Computed values

* Ag4CdGe2S7 (Cc, monoclinic), substitutional tin impurity at the germanium site (Sn_{Ge}) (site 2 of 2), 1 out of 4: HSE06 calculated widest gap near the Fermi level 1.756 eV, calculated gap between filled and empty levels 1.756 eV
* Sc2S3 (R-3), Ti substituting for Sc (site 1 of 3), 1 in 12: r2SCAN+SOC (remark: doubtful) calculated widest gap near the Fermi level 0.815 eV; vs observed: undoped Sc2S3 (Fddd): band gap = 2.78 eV
* LiBaBi (P4/nmm): r2SCANh calculated widest gap near the Fermi level 0.900 eV, calculated gap between filled and empty levels 0.900 eV
* Ag2HgGeSSe3 (Cm, monoclinic), substitutional bismuth impurity at the germanium site (Bi_{Ge}), 1 out of 4: HSE06 calculated widest gap near the Fermi level 0.463 eV, calculated gap between filled and empty levels 0.000 eV
* Pb2Se5 (P1, triclinic), neutral interstitial lead (Pb_{i}), supercell of 35 atoms: HSE06 calculated widest gap near the Fermi level 1.116 eV, calculated gap between filled and empty levels 1.116 eV
* rhombohedral LaGaO3 (R-3c, rhombohedral): DD-RSH-CAM calculated widest gap near the Fermi level 6.712 eV, calculated gap between filled and empty levels 6.712 eV; vs observed: LaGaO3 (orthorhombic perovskite, Pnma): band gap = 4.4 eV
* Mg2CdZn5O8 (R3m, rhombohedral), neutral magnesium antisite on the zinc site (Mg_{Zn}) (site 2 of 5), supercell of 48 atoms: HSE06 calculated widest gap near the Fermi level 1.824 eV, calculated gap between filled and empty levels 1.824 eV
* trirutile NiTa2O6, substitutional lead impurity at the nickel site (Pb_{Ni}), 1 out of 4: r2SCAN0 calculated widest gap near the Fermi level 3.154 eV, calculated gap between filled and empty levels 3.154 eV, net spin moment of the cell 6 μB, largest spin moment on one atom 1.804 μB
* zinc-blende CdTe (F-43m, cubic): mTASK calculated widest gap near the Fermi level 2.035 eV, calculated gap between filled and empty levels 2.035 eV; vs observed: band gap = 1.46 eV (300 K, optical transmission cut-on)
* Rb2Cd2OSe2 (C2/m), Sb substituting for Se, 1 in 8: LDA calculated widest gap near the Fermi level 0.693 eV, calculated gap between filled and empty levels 0.000 eV
* AlB2P3 (P6_3mc, hexagonal), substitutional gallium impurity at the boron site (Ga_{B}) (site 2 of 2), 1 out of 16: HSE06 calculated widest gap near the Fermi level 0.915 eV, calculated gap between filled and empty levels 0.915 eV
* SrNiH6 (R-3m, rhombohedral), neutral interstitial hydrogen (H_{i}), supercell of 32 atoms: MS0 calculated widest gap near the Fermi level 2.215 eV, calculated gap between filled and empty levels 0.000 eV
* RbBrCl2 (R-3m, rhombohedral): mBEEF calculated widest gap near the Fermi level 2.842 eV, calculated gap between filled and empty levels 2.842 eV
* cubic AlAs, neutral vacancy on the aluminum sublattice (V_{Al}), supercell of 54 atoms: PBEsol+D3 (remark: doubtful: the moment doesn't fit the electron count, so bands are partly filled on this k-mesh) calculated widest gap near the Fermi level 1.015 eV, calculated gap between filled and empty levels 0.000 eV; vs observed: undoped AlAs (zincblende, F-43m): band gap = 2.13 eV (300 K)
* chalcopyrite CuGaTe2, substitutional phosphorus impurity at the copper site (P_{Cu}), 1 out of 8: HISS calculated widest gap near the Fermi level 0.971 eV, calculated gap between filled and empty levels 0.971 eV; vs observed: undoped CuGaTe2 (chalcopyrite, I-42d): band gap = 1.23 eV
* CsRb2IrO4 (I-4m2, tetragonal): GW (G0W0@r2SCAN) (remark: doubtful) calculated widest gap near the Fermi level 2.173 eV
* InSeS (P2_1/c, monoclinic), neutral vacancy on the selenium sublattice (V_{Se}), supercell of 24 atoms: HISS calculated widest gap near the Fermi level 2.120 eV, calculated gap between filled and empty levels 2.120 eV
* chalcopyrite MgSiAs2 (I-42d), Pt substituting for Si, 1 in 16: HSE06 calculated widest gap near the Fermi level 0.548 eV, calculated gap between filled and empty levels 0.548 eV, net spin moment of the cell 2 μB, largest spin moment on one atom 0.432 μB; vs observed: undoped MgSiAs2 (I-42d): band gap = 1.83 eV
* Y2Sc3InN6 (P2/m, monoclinic): DD-RSH-CAM calculated widest gap near the Fermi level 1.741 eV, calculated gap between filled and empty levels 1.741 eV
* GaAlSb2 (P-4m2, tetragonal): HSE06 calculated widest gap near the Fermi level 1.268 eV, calculated gap between filled and empty levels 1.268 eV
* In3GaP4 (I2_12_12_1, orthorhombic): HSEsol calculated widest gap near the Fermi level 1.599 eV, calculated gap between filled and empty levels 1.599 eV; vs observed: In0.75Ga0.25P (P63mc): band gap = 1.6 eV (nanostructure, 10 K, photoluminescence assigned to band-to-band emission)
* RbInW2O8 (P-3m1, trigonal): HLE17 calculated widest gap near the Fermi level 4.758 eV, calculated gap between filled and empty levels 4.758 eV
* Ag2CdSnS3Se (Cm), Pb substituting for Ag, 1 in 8: LDA calculated widest gap near the Fermi level 0.233 eV, calculated gap between filled and empty levels 0.000 eV
* Sb6S4Se2Te3, 2D form: PBEsol calculated widest gap near the Fermi level 0.564 eV, calculated gap between filled and empty levels 0.564 eV
* Sr2LaNbN4 (Pmn2_1, orthorhombic), neutral vacancy on the niobium sublattice (V_{Nb}), supercell of 32 atoms: r2SCANh calculated widest gap near the Fermi level 1.109 eV, calculated gap between filled and empty levels 1.109 eV, net spin moment of the cell 5 μB
* KNaIn2I4 (P2/m, monoclinic), neutral argon interstitial (Ar_{i}), supercell of 32 atoms: B3PW91 calculated widest gap near the Fermi level 3.280 eV, calculated gap between filled and empty levels 3.280 eV
* La2CdZnAs2O2 (P-4m2, tetragonal), substitutional phosphorus impurity at the oxygen site (P_{O}) (site 1 of 2), 1 out of 16: LDA calculated widest gap near the Fermi level 0.781 eV, calculated gap between filled and empty levels 0.000 eV
* Rb2MgFeH6 (P-3m1, trigonal): HSE06 calculated widest gap near the Fermi level 3.719 eV, calculated gap between filled and empty levels 3.719 eV
* Fr2PtH2 (I4/mmm, tetragonal): r2SCAN+rVV10 calculated widest gap near the Fermi level 1.573 eV, calculated gap between filled and empty levels 1.573 eV
* orthorhombic ZnSiN2 (Pna2_1, orthorhombic), substitutional cobalt impurity at the zinc site (Co_{Zn}), 1 out of 8: r²SCAN calculated widest gap near the Fermi level 2.125 eV, calculated gap between filled and empty levels 2.125 eV
* MgCdZn2Te4 (R3m, rhombohedral): GW (G0W0@r2SCAN) calculated widest gap near the Fermi level 2.012 eV, calculated gap between filled and empty levels 2.012 eV
* SrTiO3 (Imma, orthorhombic), substitutional nitrogen impurity at the oxygen site (N_{O}) (5-fold site), N doping level: 4.17%: r²SCAN calculated widest gap near the Fermi level 1.076 eV, calculated gap between filled and empty levels 0.764 eV; vs observed: SrTiO3 (perovskite): band gap = 3.2 eV (n-type anode, band-gap light photon energy)